Computed values

VMnCo2As2 in I-42d was studied in r2SCAN, where its largest atomic moment equals 3.71 μB, its magnetisation equals 0.56 T, its size of the spin polarisation at Fermi level equals 100 % and its lead of parallel spins over the best other order equals 65 meV per magnetic atom.

Within r2SCAN, OsFeO$_{4}$ in Cmmm is found to have a largest atomic moment of 3.71 μB, a magnetisation of 0.44 T and a size of the spin polarisation at Fermi level of 27 %.

Within r2SCAN, Be$_{2}$Co$_{5}$P in I4/mmm is found to have a largest atomic moment of 2.14 μB, a magnetisation of 0.88 T, a size of the spin polarisation at Fermi level of 71 % and a lead of parallel spins over the best other order of 72 meV per magnetic atom.

Within r2SCAN, CuNaSb in P6$_{3}$/mmc is found to have a largest atomic moment of 0.05 μB, a magnetisation of 0.03 T, a size of the spin polarisation at Fermi level of 23 % and a lead of parallel spins over the best other order of 3 meV per magnetic atom.

GaCoPt$_{2}$ in I4/mmm was studied in r2SCAN, where its largest atomic moment equals 2.04 μB, its magnetisation equals 0.46 T, its size of the spin polarisation at Fermi level equals 6 % and its lead of parallel spins over the best other order equals 95 meV per magnetic atom.

FeCoKO$_{4}$ in Cc was studied in r2SCAN, where its largest atomic moment equals 3.22 μB, its magnetisation equals 0.00 T and its lead of parallel spins over the best other order equals -670 meV per magnetic atom.

Within r2SCAN+U, V$_{3}$Zn$_{2}$MgO$_{8}$ in P$\bar{1}$ is found to have a largest atomic moment of 1.48 μB, a magnetisation of 0.00 T and a lead of parallel spins over the best other order of -3 meV per magnetic atom.

Cr2V3Se6 in R3 was studied in r2SCAN, where its largest atomic moment equals 2.85 μB, its magnetisation equals 0.17 T and its lead of parallel spins over the best other order equals -90 meV per magnetic atom.

USi in Pnma was studied in r2SCAN, where its largest atomic moment equals 2.56 μB, its magnetisation equals 0.90 T, its size of the spin polarisation at Fermi level equals 39 % and its lead of parallel spins over the best other order equals 16 meV per magnetic atom.

Within r2SCAN, LiO$_{3}$ in Cmcm is found to have a largest atomic moment of 0.28 μB, a magnetisation of 0.00 T and a lead of parallel spins over the best other order of -19 meV per magnetic atom.

Within r2SCAN+U+rVV10, Tl2CoMnCl6 in P4/mmm is found to have a largest atomic moment of 4.40 μB, a magnetisation of 0.00 T and a lead of parallel spins over the best other order of -72 meV per magnetic atom.

Within r2SCAN, RhFe$_{5}$Si$_{2}$ in P$\bar{4}$m2 is found to have a largest atomic moment of 2.82 μB, a magnetisation of 1.48 T, a size of the spin polarisation at Fermi level of 23 % and a lead of parallel spins over the best other order of 88 meV per magnetic atom.

UMn2Ge2 in I4/mmm was studied in r2SCAN, where its largest atomic moment equals 3.54 μB, its magnetisation equals 0.00 T, its size of the spin polarisation at Fermi level equals 0.0 % and its lead of parallel spins over the best other order equals -106 meV per magnetic atom. Experimentally, it has a net moment of 1.2 μB/atom (roughly, at a low temperature, by pulsed-field magnetisation, on a single crystal).

Within r2SCAN+U, Co$_{2}$Sr$_{2}$O$_{5}$ in Pbam is found to have a largest atomic moment of 2.74 μB, a magnetisation of 0.00 T and a lead of parallel spins over the best other order of -99 meV per magnetic atom. In experiments on SrCoO2.5 (Ima2), the ordered moment is 3.12 μB (for Co, give or take 0.13, the larger of two, on the octahedral site, at 10 K, by neutron diffraction, on a powder).

Within r2SCAN, Mn$_{2}$WB$_{2}$ in Amm2 is found to have a largest atomic moment of 2.61 μB, a magnetisation of 0.00 T, a size of the spin polarisation at Fermi level of 0.0 % and a lead of parallel spins over the best other order of -30 meV per magnetic atom.

RhCsF$_{7}$ in C2/m was studied in r2SCAN, where its largest atomic moment equals 1.05 μB, its magnetisation equals 0.22 T and its lead of parallel spins over the best other order equals 0.0 meV per magnetic atom.

PdNi$_{4}$La in Cmmm was studied in PBE, where its largest atomic moment equals 0.39 μB, its magnetisation equals 0.16 T, its size of the spin polarisation at Fermi level equals 49 % and its lead of parallel spins over the best other order equals 6 meV per magnetic atom.

Within r2SCAN, MnVSi$_{4}$ in P4/mmm is found to have a largest atomic moment of 1.25 μB, a magnetisation of 0.00 T, a size of the spin polarisation at Fermi level of 0.0 % and a lead of parallel spins over the best other order of -41 meV per magnetic atom.

CrBSe$_{3}$ in P6$_{3}$/m was studied in PBE, where its largest atomic moment equals 2.73 μB, its magnetisation equals 0.00 T and its lead of parallel spins over the best other order equals -30 meV per magnetic atom.

LiV2S4 in C2/m was studied in r2SCAN (remark: the magnetic order is undecided), where its largest atomic moment equals 1.39 μB, its magnetisation equals 0.29 T, its size of the spin polarisation at Fermi level equals 100 % and its lead of parallel spins over the best other order equals 3 meV per magnetic atom.

Within r2SCAN, V$_{2}$CsO$_{5}$ in P2$_{1}$/m is found to have a largest atomic moment of 0.42 μB, a magnetisation of 0.08 T and a lead of parallel spins over the best other order of 4 meV per magnetic atom.

Within r2SCAN+rVV10, cubic NiS$_{2}$ is found to have a largest atomic moment of 1.29 μB, a magnetisation of 0.00 T and a lead of parallel spins over the best other order of -90 meV per magnetic atom. As measured, NiS2 (Pa-3) has an ordered moment of 1.2 μB (pyrite, for Ni, antiferromagnetic moment).

Cr$_{2}$FeTe$_{4}$ in C2/m was studied in r2SCAN, where its largest atomic moment equals 3.28 μB, its magnetisation equals 0.67 T, its size of the spin polarisation at Fermi level equals 36 % and its lead of parallel spins over the best other order equals 16 meV per magnetic atom.

Within PBE, VCdO$_{3}$ in Pnma is found to have a largest atomic moment of 0.68 μB, a magnetisation of 0.17 T and a lead of parallel spins over the best other order of 1 meV per magnetic atom. Experimentally, it has a net moment of 0.2 μB/atom (roughly, at 2 K, by SQUID magnetometry, on a polycrystal).